Ca2MgNi2 in C2/m, substitutional Zn impurity at the Mg site, 1 of 7 replaced by HSE → density of states within about 0.4 eV of the Fermi level 0.342 states/eV per atom
Sc2HfGa5 in I4mm, neutral Sc vacancy, 64-atom cell, from the pure elements by HSE (remark: doubtful: it includes the strain energy of another functional's geometry) → formation energy 2.32 eV
Pd2Se3 in Cmcm, sheet, 2 layers by revTPSS → ionization energy 4.73 eV
Ga2Al3N5(001) slab in I4/mmm, t_film = 10.3 Å by r²SCAN → calculated smallest direct gap 3.327 eV; vs experiment: Ga2Al3N5 (alloy, P63mc): band gap = 5.0 eV (film, 10 K, band-edge photoluminescence peak)